First-principles data

Si₂CGe (Pmn2₁, #31) / PBEsol / enthalpy of formation 0.16 eV atom⁻¹
Ta (Im-3m, #229), (001)-oriented surface, slab thickness = 13.1 Å / PBEsol / calculated band gap 0.00 eV [experimental value: bulk Ta (Im-3m): band gap = 0 eV (a metal, no gap)]
Ti₂SnS₃Se₃, 2D sheet / rev-vdW-DF2 (remark: doubtful: the cell and its end members may not have kept one structure) / enthalpy of mixing from the two-dimensional end members TiSSe and SnSSe of the same structure type 64.70 meV/atom
3R-TaS₂ / PBE+D3(BJ) / lattice parameter a 3.301 Å / unit-cell parameter c 17.84 Å / theoretical density 7.253 g/cm^3 / mean nearest-neighbour distance 2.468 Å / average layer spacing d_avg 5.946 Å [experimental value: a = 3.32, c = 17.94 Å (3-layer polytype, powder X-ray diffraction); TaS2 (hexagonal, P63/mmc): density = 6.86 g/cm³]
Zr₄CN (Cmmm, #65), (010)-oriented surface, slab thickness = 3.8 Å / PBE / calculated band gap 0.00 eV
Cu₂Al₃ (R-3m, #166), (10-11)-oriented surface, slab thickness = 9.8 Å / SevenNet-0 (machine-learned potential) / surface energy σ 0.89 J/m2
AuCu3-type YSn₃ (Pm-3m, #221) / LDA / DOS within ~0.4 eV of EF 0.463 states/eV per atom
lautite (CuAsS), (010)-oriented surface, slab thickness = 5.7 Å / PBE / valence band maximum below the vacuum level 4.94 eV
MgSiN₂ (P3m1, #156), (11-20)-oriented surface, slab thickness = 9.3 Å / PBEsol+D3 / electron affinity 3.06 eV
hexagonal ZnS, (11-20)-oriented surface, slab thickness = 5.8 Å / HSE06@PBE / calculated band gap 3.84 eV [experimental value: bulk ZnS (2H, P63mc): band gap = 3.91 eV (2 K, gap at Gamma)]
NiW, slab cut parallel to the (110) plane, thickness ≈ 9 Å, Mn substituted for the outermost W / PBEsol / magnetic moment 0.73 μ_B/atom
HgP₄ (P2₁/c, #14), (010)-oriented surface, slab thickness = 15.6 Å / optB86b-vdW (remark: doubtful: it includes the strain energy of another functional's geometry) / surface energy σ 0.80 J/m2
Mg₃Zn₃SSe₅ (Cm, #8), (010)-oriented surface, slab thickness = 6.2 Å / PBE / mean nearest-neighbour distance 2.441 Å / geometric slab thickness excluding atomic radii 4.465 Å / separation of the closest pair of atoms 2.365 Å
Ga₂AlAsSb₂ (Imm2, #44) / HSE06@PBE / calculated band gap 0.80 eV
ordered Si₀.₅Ge₀.₅O₂ (P6₃mc, #186) / HSE06@PBE / calculated band gap 5.76 eV
HfSiTe (P4/nmm, #129), neutral V_Te center, supercell of 24 atoms / r2SCAN+D3(BJ) / DOS within ~0.4 eV of EF 0.335 states/eV per atom
ZrO₂ (Pnma, #62), (001)-oriented surface, slab thickness = 4.8 Å / r²SCAN / electron affinity 2.29 eV [experimental value: ZrO2 (phase not stated): electron affinity = 2.5 eV]
YNiAl (P31m, #157), Li_Ni center (9-fold site), 1 in every 9 substituted / r²SCAN / avg. dopant–NN distance (9 neighbors) 2.913 Å / per-atom volume change ΔV/V0 1.726 %
Y₂O₃ (P2₁/m, #11) / SevenNet-0 (machine-learned potential) / cell volume per atom 14.1 Å^3/atom [experimental value: Y2O3 (Ia-3): volume = 14.87 Å³/atom (diffraction)]
Al2CS (R3m), (11-20) surface, 6.9 Å film / HSE06 / electron affinity 3.41 eV
BAl₂P₂As (Imm2, #44), (100)-oriented surface, slab thickness = 7.3 Å / PBE0@PBE / valence band maximum below the vacuum level 6.38 eV
ZrTiO4 (C2/m) / LDA (remark: doubtful: it includes the strain energy of another functional's geometry) / enthalpy of formation -3.57 eV atom⁻¹ [experimental value: ZrTiO4 (Pbcn): formation enthalpy = -2024.1 kJ/mol (298 K)]
NaLi2Ga3S3Se3 (P31m) / PBE0 / calculated band gap 2.42 eV
HfGeO₄ (P2/c, #13), (001)-oriented surface, slab thickness = 9.9 Å / PBEsol / electron affinity 3.15 eV
Ga2AlPAs2 (I-4m2), neutral As-on-P antisite, 30-atom cell / LDA / calculated largest Eg near the Fermi energy 1.272 eV / calculated E_gap (HOMO-LUMO) 1.272 eV
InPb (C2/m, #12), (010)-oriented surface, slab thickness = 6.9 Å / PBEsol / mean nearest-neighbour distance 3.238 Å / geometric slab thickness excluding atomic radii 4.707 Å / separation of the closest pair of atoms 3.228 Å
HfO₂ (Pbca, #61), (001)-oriented surface, slab thickness = 10.1 Å / MACE-MPA-0 (machine-learned potential) / surface energy σ 1.48 J/m2
HfSn3Te4S4, sheet / HSE06 / calculated band gap 0.00 eV
ordered Sb₂S₁.₅Te₁.₅ (C2/m, #12), (010)-oriented surface, slab thickness = 8.2 Å / r²SCAN / calculated band gap 1.00 eV
SrMg₂N₂ (P-3m1, #164), (11-20)-oriented surface, slab thickness = 5.5 Å / rSCAN (remark: doubtful: it includes the strain energy of another functional's geometry) / surface energy σ 1.55 J/m2
cubic perovskite LaAlO₃ / r²SCAN / cell volume per atom 10.9 Å^3/atom [experimental value: volume = 11.11 Å³/atom (diffraction)]
WMoO₅ (Amm2, #38), (010)-oriented surface, slab thickness = 5.6 Å / vdW-DF2 / DOS within ~0.2 eV of EF 0.300 states/eV per atom